| Formula | Symmetry | System | Method | Result | experiment |
|---|---|---|---|---|---|
| Hf$_4$MnFe$_3$ | P4/mmm | at p = 4 GPa | DFT-r2SCAN | lattice parameter a 3.103 Å; c 12.46 Å; theoretical density 12.96 g/cc; mean nearest-neighbour distance 2.680 Å; shortest bond length from Hf to its first coordination sphere 2.668 Å; largest Hf–ligand distance in the first coordination shell 2.713 Å | - |
| C$_6$H$_4$N$_2$O$_4$ | P2$_1$/c | at p = 3 GPa | HSE06+D3 | lattice parameter a 5.401 Å; b 5.260 Å; c 11.26 Å; theoretical density 1.919 g/cc; mean nearest-neighbour distance 1.169 Å; shortest bond length from O to its first coordination sphere 1.220 Å | C6H4N2O4 (P21/c): a = 5.684 Å (single crystal, single-crystal diffraction, on the paper's own axes) |
| AlIn2Sb3 | Imm2 | +1% uniaxial strain along [100] | DFT-r2SCAN | lattice parameter a 6.038 Å; b 35.48 Å; c 6.066 Å; theoretical density 6.357 g/cc; mean nearest-neighbour distance 2.921 Å; shortest bond length from Al to its first coordination sphere 2.806 Å | - |
| Np (neptunium) | Pnma | - | DFT-PBEsol | lattice parameter a 6.492 Å; b 4.603 Å; c 4.719 Å; theoretical density 22.33 g/cc; mean nearest-neighbour distance 2.462 Å; smallest separation between any neptunium atom and another atom 2.462 Å | a = 6.663, b = 4.723, c = 4.887 Å (diffraction, on the paper's own axes), density = 20.45 g/cm³ (α, 293 K, X-ray) |
| Ni$_3$Sn$_4$ | C2/m | -3.6% axial strain in the [100] direction | DFT-r2SCAN | lattice parameter a 11.74 Å; b 4.108 Å; c 5.251 Å; theoretical density 8.847 g/cc; mean nearest-neighbour distance 2.573 Å; shortest bond length from Sn to its first coordination sphere 2.495 Å | Ni3Sn4 (C2/m): a = 12.214, b = 4.06, c = 5.219 Å (diffraction, on the paper's own axes); unstrained Ni3Sn4 (C2/m): density = 8.65 g/cm³ (298 K) |
| Mg$_2$CdSn$_3$O$_6$ | Cm | - | HSE06+D3 | lattice parameter a 14.32 Å; b 5.404 Å; c 5.426 Å; theoretical density 4.944 g/cc; mean nearest-neighbour distance 2.057 Å; β (conventional cell) 101.2 deg | - |
| Fe$_2$Pt$_2$Ni$_3$ | Cmmm | -0.5% axial strain in the [100] direction | DFT-PBEsol | lattice parameter a 3.823 Å; b 17.23 Å; c 2.595 Å; theoretical density 13.17 g/cc; mean nearest-neighbour distance 2.426 Å; shortest bond length from Pt to its first coordination sphere 2.526 Å | - |
| Ca3SiO | Imma | -1% uniaxial strain along [010] | DFT-HSE06 | lattice parameter a 6.664 Å; b 9.319 Å; c 6.692 Å; theoretical density 2.627 g/cc; mean nearest-neighbour distance 2.502 Å; shortest bond length from Si to its first coordination sphere 3.090 Å | Ca3SiO (Imma): a = 6.668, b = 9.43, c = 6.668 Å (single crystal, 295 K, single-crystal XRD, on the paper's own axes) |
| Ba2MnZn2As2O2 | I4/mmm | no spin | DFT-PBEsol | lattice parameter a 3.873 Å; c 21.90 Å; theoretical density 6.492 g/cc; mean nearest-neighbour distance 2.368 Å | Ba2MnZn2As2O2 (Sr2Mn2As2O2 type, I4/mmm): a = 4.243, c = 19.509 Å (neutron diffraction) |
| CaZn | Cmcm | - | DFT-r2SCAN | lattice parameter a 4.211 Å; b 11.17 Å; c 4.454 Å; theoretical density 3.343 g/cc; mean nearest-neighbour distance 2.855 Å; shortest bond length from Ca to its first coordination sphere 3.112 Å | a = 4.202, b = 11.61, c = 4.442 Å (quoted from ICSD entry 58944, on the paper's own axes), density = 3.23 g/cm³ (CrB type, X-ray density, X-ray diffraction) |
| Ni2Cu4Al9 | P-3m1 | at 20 GPa | DFT-r2SCAN | lattice parameter a 3.918 Å; c 14.14 Å; theoretical density 5.427 g/cc; mean nearest-neighbour distance 2.331 Å; shortest bond length from Ni to its first coordination sphere 2.317 Å; largest Ni–ligand distance in the first coordination shell 2.649 Å | - |
| MgZn$_5$O$_6$ | C222 | (010)-plane biaxial strain: -1.6% | DFT-r2SCAN | lattice parameter a 4.484 Å; b 14.00 Å; c 4.495 Å; theoretical density 5.262 g/cc; mean nearest-neighbour distance 1.965 Å; shortest bond length from O to its first coordination sphere 1.955 Å | - |